Computed values

r²SCAN predicts that the (100) facet of LiCuSb (space group F-43m, No. 216) has a work function of 4.27 eV.
HSE gives RuIn2 (space group Fddd) a calculated band gap of 0.00 eV.
r²SCAN predicts that the (011) surface of CaYZn4 (space group Immm) (remark: perhaps lowered by a distortion) has a surface energy of 0.91 J/m2.
r²SCAN gives Ti3SiC2 (space group P63/mmc, No. 194) a phonon-limited resistivity at 300 K along the best direction of 17.36 μΩ cm, a ratio of the highest to the lowest resistivity by direction of 1.34, a phonon-limited resistivity at 77 K by Ziman's formula in r2SCAN of 1.69 μΩ cm, a rise of the phonon-limited resistivity with temperature at 300 K in r2SCAN of 0.440 % per K, a Drude lifetime of the electrons at 300 K in r2SCAN of 14.1 fs and a plasma energy in r2SCAN of 4.28 eV.
HSE gives Ca3PdO4 (space group Cmce, No. 64) a calculated least direct gap of 3.10 eV and a calculated band gap with spin-orbit coupling of 3.04 eV.
r²SCAN predicts that Na2In2Bi2Sb5As (space group Pmn21, No. 31) has a magnetic moment of 0.00 μB/atom.
r²SCAN+rVV10 gives rocksalt LaTe (space group Fm-3m, No. 225) a volume of 33.7 Å³/atom. Experimentally, it has a volume of 32.91 Å³/atom (diffraction).
Boltzmann equation in r²SCAN predicts that Al4Ge3O12 (space group C2/m) (temperature: 300) has a mean lattice thermal conductivity at 300 K by the Boltzmann equation in r2SCAN of 23.90 W/(m K), a lattice thermal conductivity in r2SCAN at 300 K in the worst direction of 14.9 W/(m K), a ratio of the best direction's lattice thermal conductivity to the worst's at 300 K by the Boltzmann equation in r2SCAN of 2.56, a mean width of the phonons, as a share of their frequency, at 300 K by the Boltzmann equation in r2SCAN of 0.83 % and a share of the lattice thermal conductivity that is tunnelling between modes at 300 K by the Boltzmann equation in r2SCAN of 2.30 %.
HSE06, on the structure from r²SCAN+rVV10 predicts that TiO(SeO3) (space group P21/c) has an electronic permittivity in HSE06 of 3.85.
r²SCAN predicts that BaGeTeO6 (space group P312, No. 149) has a bulk modulus of 106 GPa.
r²SCAN predicts that the (100) facet of Ni3GaH (space group Pm-3m, No. 221) (ISPIN = 1) has a surface energy of 2.05 J/m2.
r²SCAN predicts that Ca2YC6 (space group C2/m, No. 12) has a volume of 15.2 Å³/atom.